DFT results

According to PBEsol, AlB2-type YB<sub>2</sub> has a resistivity from phonons at 300 K (in the basal plane) of 12.20 μΩ cm, a resistivity from phonons at 300 K (along c) of 14.83 μΩ cm, an electron-phonon coupling constant λ of 0.382 and an electrons' mean free path at 300 K of 10.04 nm. Measurements on YB2 (P6/mmm) find a resistivity of 39 μΩ cm (single crystal, in the basal plane, 293 K) and a resistivity of 39 μΩ cm (300 K).
According to r2SCAN, delta′-NbN (-2% (0001) biaxial strain) has a resistivity from phonons at 300 K (in the basal plane) of 19.40 μΩ cm, a resistivity from phonons at 300 K (along c) of 15.62 μΩ cm, an electron-phonon coupling constant λ of 0.164 and an electrons' mean free path at 300 K of 17.53 nm. Measurements on unstrained NbN (cubic, Fm-3m) find a resistivity of 58 μΩ cm. Measurements on unstrained NbN (fcc, Fm-3m) find a resistivity of 78 μΩ cm. Measurements on unstrained NbN (phase not stated) find an electron–phonon coupling constant of 0.95 (femtosecond pump-probe reflectivity).